| Compound | Space group | Case | Method | Remark | Result | measured |
|---|---|---|---|---|---|---|
| PbNb2O6 | R3 | +1.5% biaxial strain in the (0001) plane, other dimensions held | DFT-PBE | - | effective mass of electrons 4.02 m_0 | - |
| RuIr | R-3m | - | DFT-PBEsol | - | atomic volume 13.7 Å³/atom | - |
| VNbO₄ | Pmmm | (001) plane strained biaxially by +1% | DFT-PBE | - | magnetization M 0.28 μB/atom | - |
| alpha-GaAsO₄ | - | (11-20) plane strained biaxially by -3% | MACE-MPA-0 (machine-learned potential) | - | total energy per atom referenced to zero strain 5.927 meV/atom; direction-averaged in-plane stress σip (positive for tension) -2.140 GPa | - |
| KCuCl3 | Pm-3m | on the lattice of KCdCl3 | WC | - | magnetization M 0.00 μB/atom | - |
| YPb2TaO6 | Pmm2 | - | DFT-PBE | - | minimum optical phonon frequency ω_min at the Γ point (imaginary modes negative) -89.13 cm^-1 | - |
| Hf₃SiO₈ | Immm | - | LAK | - | hole conductivity effective mass (directional harmonic mean) 1.760 m_0 | - |
| ReSTe | R3m | P = 2 GPa | PBE+D3(BJ) | - | density of electronic states g(E) within roughly 0.2 eV on either side of the Fermi level 0.711 states/eV per atom; mean carrier speed at the Fermi energy 3.409 10⁵ m/s | - |
| MoP | P4/nmm | - | DFT-PBEsol | - | density of electronic states g(E) within roughly 0.4 eV on either side of the Fermi level 0.445 states/eV per atom; relative energy E_rel (reference: P63/mmc structure) 145.1 meV/atom | - |
| Li4Sr | P63/mmc | -2.4% uniaxial strain along [0001] | PET-OMat-S (machine-learned potential) | - | total energy per atom referenced to zero strain 0.893 meV/atom; uniaxial tensile stress (negative in compression) -0.435 GPa | - |
| Ti₂SnO₆ | C222 | - | DFT-PBEsol | - | atomic volume 20.9 Å³/atom | - |
| stannite Cu₂ZnGeTe₄ | - | uniaxially strained by +1.5% along [001] | PET-OMat-S (machine-learned potential) | - | total energy per atom referenced to zero strain 0.764 meV/atom; uniaxial tensile stress (negative in compression) 0.593 GPa | - |
| Sn₂Ge₂SSe₃ | Pm | +3% equibiaxial strain in (001), other strain components zero | HSE06@PBE | - | theoretical min. direct gap 1.713 eV | - |
| Zr₂N | P4₂/mnm | - | DFT-PBE | - | density of electronic states g(E) within roughly 0.2 eV on either side of the Fermi level 0.511 states/eV per atom | - |
| ZnSiN₂ | R3m | - | DFT (LDA) | - | hole conductivity effective mass (directional harmonic mean) 0.677 m_0; polycrystalline shear modulus in the Voigt-Reuss-Hill approximation 95.15 GPa; aggregate Young's modulus Y (VRH) 246.3 GPa; elastic stiffness constant C11 352.6 GPa; elastic stiffness constant C12 130.7 GPa | - |
| Si3C2Ge | Pmm2 | - | DFT-PBEsol | doubtful: the k-mesh, or the interpolation on it, may be too coarse | maximum distance from Ge to its first-shell neighbors 2.396 Å | - |
| RhHgPb₄ | I422 | - | PET-OMAD-S (machine-learned potential) | - | polycrystalline shear modulus in the Voigt-Reuss-Hill approximation 15.55 GPa; aggregate Young's modulus Y (VRH) 43.28 GPa; elastic stiffness constant C11 86.94 GPa; elastic stiffness constant C12 55.76 GPa; elastic stiffness constant C13 52.36 GPa; elastic stiffness constant C33 106.0 GPa | - |
| MnS | P4/nmm | P = 2 GPa | MACE-MPA-0 (machine-learned potential) | - | atomic volume 17.3 Å³/atom | MnS (F-43m) at ambient pressure: volume 21.95 Å³/atom (diffraction) |
| VNbSe₄ | Pmma | - | DFT-PBE | - | volumetric mass density 3.408 g/cm^3; average nearest-neighbour interatomic distance 2.416 Å; lattice parameter a 7.925 Å; unit-cell parameter b 5.064 Å; lattice parameter c 11.16 Å; average distance from the Se site to the atoms in its nearest-neighbour shell 2.480 Å | - |
| Cr₃Co₃Ir₂ | P-6m2 | (0001) plane strained biaxially by -0.8% | DFT-PBE | - | density of electronic states g(E) within roughly 0.2 eV on either side of the Fermi level 1.034 states/eV per atom | - |
| In₄Ga₂PAs₅ | C2 | (001) plane strained biaxially by +1.5% | DFT-PBEsol | - | lattice parameter a 5.986 Å; unit-cell parameter b 18.09 Å; lattice parameter c 5.803 Å; volumetric mass density 5.309 g/cm^3; average nearest-neighbour interatomic distance 2.534 Å; smallest first-neighbour distance of arsenic 2.494 Å | - |
| c-ZrO₂ | - | P = 2 GPa | DFT-PBE | - | minimum optical phonon frequency ω_min at the Γ point (imaginary modes negative) 229.5 cm^-1 | - |
| Ga₂BP₃ | Imm2 | (001) plane strained biaxially by -3% | DFT-PBEsol | doubtful | mean high-frequency relative permittivity 10.93; n_avg (long-wavelength limit, mean over directions) 3.307 | - |
| SrPbHf2O6 | Pmm2 | - | MACE-MPA-0 (machine-learned potential) | - | K0 149 GPa | - |